At the PBEsol level, ZrMn<sub>2</sub> Laves phase (10-10) (4.2 Å thick film) shows a work function of 3.6 eV.

According to PBEsol, calcium cyanamide (CaCN<sub>2</sub>) (space group C2/m) has a static permittivity of 8.

According to PBE, Cu<sub>3</sub>Zn<sub>2</sub> (space group Immm) has a volume of 13 Å³/atom.

According to r2SCAN, HfZr<sub>2</sub>N<sub>3</sub> (001) (space group I4/mmm) (20.6 Å thick film) has a work function of 1.9 eV.

According to PBE, CdHgSeTe (11-20) (space group P3m1) (4.5 Å thick film) has a surface energy of 0.1 J/m2.

According to LDA, ordered Ga<sub>0.5</sub>Al<sub>0.5</sub>As (010) (space group Cm) (6.0 Å thick film) has an electron affinity of 4.6 eV.

At the r2SCAN level, a 2D sheet of GeSSe (remark: doubtful) shows an electron affinity of 6.0 eV.

According to PBEsol, PtNi<sub>7</sub> (space group C2/m) has a lattice constant a of 8.672 Å, a lattice constant b of 5.008 Å, a lattice constant c of 4.327 Å and a β of the conventional cell of 109.6 °.

According to PBEsol, the (11-20) surface of HfZrN2 (space group P-6m2) (9.4 Å film) has a work function of 3.9 eV.

At the PBE level, HfZrO4 (space group Cmmm) shows a lattice constant a of 6.908 Å, a lattice constant b of 6.920 Å and a lattice constant c of 3.252 Å.

According to MACE-MPA-0+D3(BJ) (machine-learned potential), a neutral Se-on-Mo antisite defect (SeMo) (site 2 of 3) in ordered MoS<sub>0.5</sub>Se<sub>1.5</sub> (space group P-6m2) (36-atom supercell, referenced to the pure elements) has a defect formation energy of 4.3 eV.

According to PBEsol, AgSbTeSe (space group I-4m2) has a volume of 25 Å³/atom.

According to WC, Cs2AgInBrCl5 (space group I4mm) (remark: doubtful: it includes the strain energy of another functional's geometry) has an energy of mixing from Cs2AgInCl6 and Cs2AgInBr6 in the Fm-3m structure of 4.070 meV/atom.

At the HSE06@PBE level, the (010) surface of InGa3N4 (space group Cm) (6.5 Å film) shows a calculated band gap of 2.3 eV. Experimentally, InGa3N4 (alloy, P63mc) has a band gap of 2.55 eV (film, 105 nm, 295 K, optical transmission).

At the PBE level, PdNiGe<sub>2</sub> (100) (space group Pmn2<sub>1</sub>) (3.5 Å thick film) shows a work function of 4.8 eV.

At the PBE level, Al<sub>5</sub>In<sub>3</sub>N<sub>4</sub>P<sub>4</sub> (space group Cm) shows a volume of 17 Å³/atom.

According to LDA, Fe<sub>2</sub>PtPd (110) (space group Pmmm) (6.5 Å thick film) (remark: doubtful) has a spin polarisation near the Fermi level of -59.01 %.

According to r2SCAN+D3(BJ), a (100)-oriented surface of indium oxide (In<sub>2</sub>O<sub>3</sub>) (space group C2/m) (5.8 Å thick film) has an ionization energy of 6.5 eV. Experiment gives In2O3 (Ia-3) an ionisation energy of 8.15 eV.

At the PBE+D3(BJ) level, P substituting for S in Pt2SSe2Te (space group P3m1) (1 in 4) shows a substitution energy of 0.1 eV.

At the r2SCAN level, L10 CuNi (110) (space group P4/mmm) (15.7 Å thick film) shows a work function of 4.9 eV.

According to PBE, CdZn<sub>2</sub>S<sub>3</sub> (100) (space group I-4m2) (7.9 Å thick film) has a surface energy of 0.4 J/m2.

At the LAK level, Cu on the Co site (CuCo) in cobalt monophosphide (CoP) (space group Pnma) (1 of 16 replaced) (remark: doubtful: it includes the strain energy of another functional's geometry) shows a substitution energy of 1.5 eV.

According to HSE06@PBE, Cs3AuGe4 (space group Pmmn) has a calculated band gap of 1.3 eV.

According to PBE, Hf<sub>4</sub>N<sub>3</sub> (space group I4/mmm) has an energy of formation of -1.5 eV/atom.